DFT results

r2SCAN0 run on ZrSnPtS6 (Cm), neutral Sn vacancy, 36-atom cell finished: computed widest DOS gap near the Fermi level E_F = 1.916 eV, computed energy separation between the highest filled and lowest empty states = 1.916 eV
HISS+SOC run on HgO (C2/c), neutral Hg vacancy, 36-atom cell finished: computed widest DOS gap near the Fermi level E_F = 2.365 eV, computed energy separation between the highest filled and lowest empty states = 2.365 eV; vs experiment: undoped HgO (Pnma): band gap = 1.9 eV (powder)
optB88-vdW run on Al5 Sb3 Se3 (Pmm2), cadmium substitutional on aluminum (Cd_Al) (next to 3 Sb and 1 Se), 1 in 20 finished: computed widest DOS gap near the Fermi level E_F = 0.578 eV, computed energy separation between the highest filled and lowest empty states = 0.000 eV
HSE run on Au1 K5 O2 Pt1 (P4/mmm), neutral hydrogen interstitial (H_i), 36-atom cell finished: computed widest DOS gap near the Fermi level E_F = 0.365 eV, computed energy separation between the highest filled and lowest empty states = 0.000 eV, total magnetic moment per cell = 1 μ_B, max. atomic spin moment m_s = 0.132 μ_B